Computed values

With r2SCAN meta-GGA, we obtain for Sr3Au4Al7 (No. 12) a cell volume per atom of 21.0 Å3/atom.
Calculations on Fe3ZnN (No. 166) with r2SCAN meta-GGA yield a cell volume per atom of 11.1 Å3/atom.
As measured, CsAgAlF6 (Pnma) has a volume of 15.37 Å³/atom (diffraction). With r2SCAN meta-GGA, we obtain for CsAgAlF6 (No. 62) a cell volume per atom of 15.3 Å3/atom.
With r²SCAN+U, we obtain for Rb2Cu3CrF12 (No. 12) a cell volume per atom of 15.2 Å3/atom.
With r2SCAN meta-GGA, we obtain for Mg2Ir2Ga3 (No. 12) a cell volume per atom of 16.9 Å3/atom.
With r2SCAN meta-GGA, we obtain for CaCu2AlS4 (No. 121) a cell volume per atom of 18.8 Å3/atom.
With r2SCAN meta-GGA, we obtain for ScTiPt2Cu2Al2 (No. 115) a cell volume per atom of 14.8 Å3/atom.
Calculations on La2Pd4ZnP3 (No. 115) with r2SCAN meta-GGA yield a cell volume per atom of 18.1 Å3/atom.